Simulation summary

r2SCAN+rVV10 predicts that Cs2SrMgBi2 (space group P21/m) has a bulk modulus of 21 GPa.
r2SCAN gives NaBeSb (space group P63/mmc) a bulk modulus of 37 GPa.
r2SCAN gives Mg6Ti8Nb4N17 (space group I41/a) a bulk modulus of 232 GPa.
r2SCAN gives ordered Zr0.5Ti0.5Al2 (space group F-43m) a bulk modulus of 121 GPa.
r2SCAN+rVV10 gives β-Ag2Te a bulk modulus of 38 GPa. Experimentally, it has a bulk modulus of 66.48 GPa (monoclinic beta-Ag2Te, powder, 300 K, high-pressure XRD).
r2SCAN+rVV10 gives NaAu3Tl2As2 (space group R3m) a bulk modulus of 40 GPa.
r2SCAN+rVV10 predicts that KCrVO6 (space group P21) has a bulk modulus of 39 GPa.
PBE gives SmRh (space group Pm-3m) a bulk modulus of 102 GPa.
r2SCAN gives SrCaFe4As4 (space group Cmmm) a bulk modulus of 62 GPa.
r2SCAN gives PrBeAl2 (space group Cmcm) a bulk modulus of 74 GPa.
PBE gives LaMgAg (space group P-62m) a bulk modulus of 47 GPa.
r2SCAN predicts that VGa (space group P4/mmm) (spin-restricted) has a bulk modulus of 164 GPa.
r2SCAN predicts that LiAlO2 (space group I41/amd) has a bulk modulus of 171 GPa.
r2SCAN+rVV10 predicts that CsCuHg2I6 (space group P21) has a bulk modulus of 13 GPa.
r2SCAN predicts that GdHg2Cd (space group Fm-3m) has a bulk modulus of 71 GPa.
r2SCAN+rVV10 gives Li5Yb2Bi2As (space group I4mm) a bulk modulus of 39 GPa.
r2SCAN+rVV10 gives PbPtCl6 (space group R-3) a bulk modulus of 33 GPa.
r2SCAN predicts that ScReZn (space group R3m) has a bulk modulus of 137 GPa.
r2SCAN gives BaBeSi (space group P63/mmc) a bulk modulus of 50 GPa.
r2SCAN+U gives MnBO3 (space group R-3) a bulk modulus of 162 GPa.
r2SCAN predicts that YCo2P2 (space group I4/mmm) has a bulk modulus of 156 GPa.
r2SCAN predicts that ordered Hf0.75Ti0.25O (space group P-6m2) has a bulk modulus of 225 GPa.